1. hexagonal ZnTiO₃, Mg-on-Zn substitution, 1 in 8: mBEEF theoretical max. energy gap near EF 3.651 eV, theoretical energy gap between occupied and unoccupied states 3.651 eV; vs measured: undoped ZnTiO3 (R-3): band gap = 3.06 eV
2. Zn2SSe (P1), Al substituting for Zn (site 3 of 8), 1 in 16: DFT-HSE06 theoretical max. energy gap near EF 2.515 eV, theoretical energy gap between occupied and unoccupied states 0.000 eV
3. In2Ga2AlAs5 (I-4m2), Mg substituting for In, 1 in 6: DFT-HSE06 theoretical max. energy gap near EF 1.079 eV, theoretical energy gap between occupied and unoccupied states 0.000 eV
4. cubic BaSnO3 (Pm-3m), Gd substituting for Ba, 25% Gd: DFT-HSE06 theoretical max. energy gap near EF 2.408 eV, theoretical energy gap between occupied and unoccupied states 0.000 eV; vs measured: undoped BaSnO3 (cubic perovskite, Pm-3m): band gap = 2.95 eV (single crystal, optical transmission)
5. Ba2RuInO6 (Fm-3m), Cl substituting for O, 1 in 18: B1WC (remark: not the ground state; doubtful) theoretical max. energy gap near EF 1.069 eV
6. wolframite-type ScNbO4 (P2/c): DFT-HSE06 theoretical max. energy gap near EF 5.136 eV, theoretical energy gap between occupied and unoccupied states 5.136 eV; vs measured: band gap = 4.8 eV (monoclinic wolframite-type, powder, UV-vis diffuse reflectance)
7. two-layer pseudowollastonite (CaSiO3) (C2/c), Cu substituting for Ca (site 2 of 2), 1 in 6: DFT-HSE06 (remark: doubtful) theoretical max. energy gap near EF 3.847 eV
8. rhombohedral Ca₂HgI₄ (No. 166), Zn-on-Hg substitution, 1 in 4: DD-r2SCANH+SOC theoretical max. energy gap near EF 3.638 eV, theoretical energy gap between occupied and unoccupied states 3.638 eV
9. hexagonal Cs₃AuO (No. 194), neutral missing Cs atom, 30-atom cell: Hartree-Fock (remark: doubtful) theoretical max. energy gap near EF 7.962 eV, theoretical energy gap between occupied and unoccupied states 7.962 eV
10. rhombohedral Ba₃NiO₄ (No. 167): r2SCANh (remark: doubtful) theoretical max. energy gap near EF 2.706 eV
11. ilmenite-type CuVO₃ (No. 148): RS-DDH theoretical max. energy gap near EF 1.053 eV, theoretical energy gap between occupied and unoccupied states 1.053 eV
12. Ga4AlP4As (I-4m2), neutral Ga interstitial, 50-atom cell: HLE16 theoretical max. energy gap near EF 1.283 eV, theoretical energy gap between occupied and unoccupied states 0.000 eV
13. trigonal GaAl₅N₆ (No. 156), neutral missing N atom (site 4 of 6), 48-atom cell: optB86b-vdW (remark: doubtful) theoretical max. energy gap near EF 2.557 eV
14. rhombohedral Al₆N₅As (No. 146), Si-on-As substitution, 1 in 4: HISS theoretical max. energy gap near EF 1.983 eV, theoretical energy gap between occupied and unoccupied states 1.522 eV, net μ_spin per cell 1 μ_B, maximum atom-resolved spin moment 0.260 μ_B
15. RbBe2F5 (C2), Cs substituting for Rb, 25% Cs: DFT-r2SCAN theoretical max. energy gap near EF 8.177 eV, theoretical energy gap between occupied and unoccupied states 8.177 eV
16. MgO (Ibam), neutral O vacancy (site 1 of 3), 48-atom cell: DFT-HSE06 theoretical max. energy gap near EF 2.628 eV, theoretical energy gap between occupied and unoccupied states 2.329 eV; vs measured: undoped MgO (rock salt, Fm-3m): band gap = 7.7 eV